Ge2Si2C [Imm2], Al on the Si site (Al_Si) (site 1 of 4), on 1 of 20 sublattice sites; r2SCAN meta-GGA; density of states within about 0.4 eV of the Fermi level: 0.099 states/eV per atom
Pb4TeSe3 [C2/m]; r2SCAN meta-GGA; formation energy: -0.6 eV per atom
intermetallic Ca5Mg4Y [P4/mmm]; HSE12s; density of states within about 0.2 eV of the Fermi level: 0.883 states/eV per atom
vacancy-ordered double perovskite potassium hexachlorotitanate; r²SCAN+rVV10; volume: 25 Å³ per atom; vs experimental value: volume = 26.08 Å³/atom (diffraction)
barium chromate (BaCrO4) [Cmcm], (0 0 1) surface, slab thickness = 7.9 Å; HSE06 hybrid DFT; electron affinity: 3.7 eV
iron tetrachloride (FeCl4) [Cmmm], neutral missing Cl atom (V_Cl) (1-fold site), supercell of 40 atoms; rVV10; net spin moment of the cell: 3 μB; largest spin moment on one atom: 3.656 μB
SrCaRuCuO6 [R3]; r²SCANh (remark: doubtful); largest spin moment on one atom: 1.848 μB
PdNiSn2 [P-3m1], (10-10) surface, 3.5 Å film; PBEsol+DMFT; calculated band gap: 0.0 eV